According to MACE-MPA-0 (machine-learned potential), TiHfCN [P4mm] has a minimum optical phonon frequency ω_min at the Γ point (imaginary modes negative) of 97.99 1/cm.

According to PET-OMat-S (machine-learned potential), GaGeP [P3m1] (+3% shear strain between [0001] and [11-20]) has a total energy per atom referenced to zero strain of 2.541 meV atom⁻¹ and a shearing stress (τ) of 1.236 GPa.

At the PET-MAD-S 1.6 (machine-learned potential) level, TiWPtAl3 [Amm2, no. 38] shows a minimum optical phonon frequency ω_min at the Γ point (imaginary modes negative) of 89.83 1/cm.

According to mTASK, SnGe4C [P3m1, no. 156] has a density of electronic states g(E) within roughly 0.2 eV on either side of the Fermi level of 0.120 states/eV per atom.

At the DD-r2SCANH level, BiSBr [P21/m] (-1.6% biaxial strain in the (100) plane) shows a calculated smallest direct gap of 3.027 eV. As measured, BiSBr (Pnma) has a smallest direct gap of 1.97 eV (nanostructure, diffuse reflectance).

According to r2SCAN, CsAsH2 [Cm, no. 8] (remark: without LO-TO splitting) has a highest-frequency Γ mode without LO–TO splitting of 2160 1/cm.

At the LDA level, HfRuC [P-62m, no. 189] shows a density of electronic states g(E) within roughly 0.2 eV on either side of the Fermi level of 0.519 states/eV per atom.

According to PBEsol, Sc2TiCu3 [Cmmm] (on the lattice of Sc2TiPd3) has a density of electronic states g(E) within roughly 0.2 eV on either side of the Fermi level of 1.119 states/eV per atom, an electron spin polarization in an energy window around EF of 22.99 % and a largest on-site spin moment of 0.434 Bohr magnetons.

At the MN12-SX level, CsNa2RhCl6 [R-3] (at 8 GPa) shows a calculated electronic band gap of 4.23 eV.

According to r2SCAN, Sn2Si3 [Imm2] (on the lattice of Ge2Si3) has an average nearest-neighbor distance of 2.359 Å and a mean bond length between the Sn site and its 4 nearest neighbours of 2.471 Å.

According to PET-MAD-S 1.6 (machine-learned potential), SrAuIn2Ge [I4mm, no. 107] (remark: without LO-TO splitting) has a highest-frequency Γ mode without LO–TO splitting of 207 1/cm.

At the PBEsol level, Li3AgBr3I [Cm, no. 8] shows a calculated electronic band gap of 3.09 eV.

According to HSE06, Fe3InAl2 [P4/mmm, no. 123] (remark: doubtful: the cell isn't fully relaxed) has a mean atomic volume of 14.9 Å3/atom.

At the PBEsol level, InGa4P5 [R3m] (remark: without LO-TO splitting) shows a highest-frequency Γ mode without LO–TO splitting of 382 1/cm.

According to r2SCAN, Zn4SeS2Te [Cm, no. 8] has a mean S–neighbor distance (4 nearest neighbors) of 2.386 Å and a mean Se–neighbor distance (4 nearest neighbors) of 2.454 Å.

According to MACE-MPA-0 (machine-learned potential), LaGa3Al2 [P-3m1] has an elastic stiffness constant C44 of 17.02 GPa, a Poisson's ratio (Voigt–Reuss–Hill average) of 0.373, a polycrystalline longitudinal elastic wave velocity vl of 4.024 km s⁻¹, a polycrystalline shear wave velocity of 1.813 km s⁻¹ and a Debye temperature derived from elastic moduli of 222.9 K.